Simulation summary

DFT (r2SCAN) predicts that V2Mn3Al (Cmmm) (+0.8% uniaxial strain parallel to [100]) (remark: doubtful) has a lattice constant a of 4.278 Å, a lattice constant b of 12.74 Å, a lattice constant c of 3.028 Å, a density of 5.910 g/cm³, a mean distance to the nearest neighbour of 2.592 Å and a shortest distance from Mn to its first shell of neighbours of 2.566 Å.

DFT (r2SCAN) predicts that aluminum niobate (F-43m) (remark: doubtful) has a hole mass (harmonic mean over directions) of 2.325 m_e.

MACE-MPA-0 (machine-learned potential) predicts that Ba3Sc2ZrSO8 (C2/m) has a volume of 16.0 Å³ per atom.

DFT (PBEsol) gives KLaSe2 (R-3m) a volume of 31.4 Å³ per atom.

PBE0 gives LiAgGa2Se3Te (P1) a calculated smallest direct gap of 2.795 eV.

PET-OMAD-S (machine-learned potential) predicts that BaSrAlNbO6 (F-43m) has a shear modulus (Hill average) of 102.3 GPa, a Young's modulus (Hill average) of 255.3 GPa, a highest zone-centre vibration of the computed cell of 786.8 cm⁻¹, a Poisson's ratio (Hill average) of 0.248, a longitudinal speed of sound in a polycrystal of 7.117 km/s and a transverse speed of sound in a polycrystal of 4.120 km/s.

hybrid DFT (HSE06) gives InBiTe2 (R3m) (remark: doubtful: it includes the strain energy of another functional's geometry) a formation energy of -0.25 eV per atom.

MS-PBEl predicts that V2Ga (I4/mmm) (constrained to the V2Al lattice) has a calculated band gap of 0.00 eV.

When unstrained Ca2SiO4 (P21/c) is measured, the volume is 12.38 Å³/atom (diffraction). rigid-ion Morse (force field) gives K2NiF4-type Ca2SiO4 (I4/mmm) (+0.8% uniaxial strain along [110]) a volume of 11.0 Å³ per atom.

DFT (r2SCAN) predicts that Al2AsBi (I-42d) (remark: without LO-TO splitting) has a highest zone-center phonon of 356 cm⁻¹.

DFT (PBEsol) gives delafossite PtCoO2 ([1-100]–[11-20] shear strain: +4.5%) an electron-phonon coupling constant λ of 0.069 and an electrons' mean free path at 300 K of 49.52 nm.

r2SCAN+D3(BJ) predicts that HfN2O6F2 (P-3m1) has a volume of 11.7 Å³ per atom.

r2SCAN+rVV10 predicts that MgGeSb2 (I-42d) has a formation energy of -0.11 eV per atom.

PET-OMat-S (machine-learned potential) gives Ca2Pd3Au (R-3m) a volume of 19.9 Å³ per atom.

r2SCAN-L predicts that NaIH6 (R-3m) has a volume of 18.1 Å³ per atom.

r2SCAN+rVV10 gives Au3C (R-3m) a density of states within about 0.4 eV of the Fermi level of 0.429 states/eV per atom.

HLE16 predicts that CaHOBr (P6_3mc) (constrained to the SrHOBr lattice) has a mean electronic relative permittivity of 2.504, a long-wavelength refractive index (mean over directions) of 1.583 and a birefringence (extraordinary less ordinary index) of -0.004.

DFT (PBEsol) gives MoPt3 (P4/mmm) an elastic constant C13 of 219.2 GPa, an elastic constant C33 of 436.4 GPa, an elastic constant C44 of 119.2 GPa, a Poisson's ratio (Hill average) of 0.318, a longitudinal speed of sound in a polycrystal of 4.898 km/s and a transverse speed of sound in a polycrystal of 2.530 km/s.

hybrid DFT (HSE06) predicts that Ta2CrFe (P4/mmm) (remark: doubtful) has an elastic constant C44 of 67.87 GPa, a Poisson's ratio (Hill average) of 0.296, a longitudinal speed of sound in a polycrystal of 4.449 km/s, a transverse speed of sound in a polycrystal of 2.392 km/s and an elastic Debye temperature of 322.3 K.

rSCAN predicts that GaAlB2Sb4 (Amm2) (remark: doubtful: it includes the strain energy of another functional's geometry) has a formation energy of 0.20 eV per atom.

DFT (PBEsol) gives BaSn2O3 (C2/c) a lowest optical phonon at the zone centre (negative if imaginary) of 40.76 cm⁻¹, a mean electronic relative permittivity of 6.203 and a long-wavelength refractive index (mean over directions) of 2.491.

OFR2 gives In3N2As (P3m1) a density of states within about 0.2 eV of the Fermi level of 0.153 states/eV per atom.

When unstrained Al2O3 (α (corundum), R-3c) is measured, the band gap is 9.0 eV (approximate value). DD-PBE0 predicts that theta-alumina (+1.6% uniaxial strain parallel to [100]) has a calculated smallest direct gap of 8.217 eV.

optB88-vdW gives Nb3Co2Cu (P-3m1) (+2% uniaxial strain parallel to [11-20]) a density of states within about 0.2 eV of the Fermi level of 0.917 states/eV per atom, an energy relative to the unstrained cell of 3.392 meV/atom and a uniaxial stress, positive in tension of 3.635 GPa.

LDA (VWN) gives NiZn2Si (I4/mmm) (constrained to the NiCu2Si lattice) a magnetic moment of 0.00 μB per atom.

HSE12s gives CdHg4SeTe4 (R3m) (+3% biaxial strain in the (11-20) plane) a calculated band gap of 0.00 eV.

rev-vdW-DF2 gives TlHSe (I4mm) (on the lattice of CsHSe) a calculated band gap of 1.61 eV.

DFT (PBEsol) gives Ca4CoCuAg2N2 (I4/mmm) a density of states within about 0.2 eV of the Fermi level of 0.488 states/eV per atom, a spin polarisation near the Fermi level of -19.05 %, a shear modulus (Hill average) of 39.82 GPa, a Young's modulus (Hill average) of 101.1 GPa, an elastic constant C11 of 100.0 GPa and an elastic constant C12 of 52.47 GPa.

DFT (r2SCAN) gives Li2SnI4 (C2/m) an electron effective mass of 0.45 electron masses.

DD-RSH-CAM predicts that B3P2Sb (Imm2) (+3.6% uniaxial deformation along [100], cell otherwise fixed) has a calculated band gap of 1.16 eV.

DFT (PBEsol) predicts that VTiCN (R-3m) has a formation energy of -1.16 eV per atom.

r2SCAN+SOC gives ZrTa2C (Cmmm) (+2% biaxial strain in the (001) plane) a volume of 16.8 Å³ per atom.